Calculated properties

- hafnon (hafnium silicate), temperature: 300: r²SCAN lattice thermal conductivity along the most conductive direction at 300 K (BTE, r2SCAN) 22.22 W/mK, average LTC at 300 K excluding isotope scattering, from r2SCAN Boltzmann transport calculations 20.42 W/mK, τ$_{4ph}$⁻¹/τ$_{tot}$⁻¹ for heat-carrying modes (r2SCAN-BTE, T = 300 K) 3.2 %, phonon mean free path at 50% cumulative lattice thermal conductivity at 300 K (BTE, r2SCAN) 88.6 nm, lattice thermal conductivity along the a axis at 300 K from the Boltzmann transport equation with r2SCAN 19.32 W/mK, b-axis κ$_l$ at T = 300 K obtained by solving the BTE with the r²SCAN functional 19.32 W/mK; vs measured: thermal conductivity = 13.3 W/(m K) (polycrystal, 97.6% dense, 303 K, laser flash and hot disk)
- MgZn$_2$O$_3$ (P6$_3$mc, No. 186), temperature: 300, grain: 20: r²SCAN lattice thermal conductivity along the most conductive direction at 300 K (BTE, r2SCAN) 39.74 W/mK, average LTC at 300 K excluding isotope scattering, from r2SCAN Boltzmann transport calculations 37.92 W/mK, τ$_{4ph}$⁻¹/τ$_{tot}$⁻¹ for heat-carrying modes (r2SCAN-BTE, T = 300 K) 8.0 %, phonon mean free path at 50% cumulative lattice thermal conductivity at 300 K (BTE, r2SCAN) 86.7 nm, lattice thermal conductivity along the a axis at 300 K from the Boltzmann transport equation with r2SCAN 39.74 W/mK, b-axis κ$_l$ at T = 300 K obtained by solving the BTE with the r²SCAN functional 39.74 W/mK
- Y$_3$BiO$_6$ (R$\bar{3}$, No. 148): r²SCAN lattice thermal conductivity along the most conductive direction at 300 K (BTE, r2SCAN) 3.34 W/mK
- CuGe2O5 (Pnma), temperature: 300: r²SCAN (remark: without scattering by spins) lattice thermal conductivity along the most conductive direction at 300 K (BTE, r2SCAN) 8.51 W/mK, average LTC at 300 K excluding isotope scattering, from r2SCAN Boltzmann transport calculations 4.67 W/mK, lattice thermal conductivity along the a axis at 300 K from the Boltzmann transport equation with r2SCAN 1.74 W/mK, b-axis κ$_l$ at T = 300 K obtained by solving the BTE with the r²SCAN functional 8.51 W/mK, lattice contribution to the c-axis thermal conductivity at 300 K from Boltzmann transport theory at the r2SCAN level 3.51 W/mK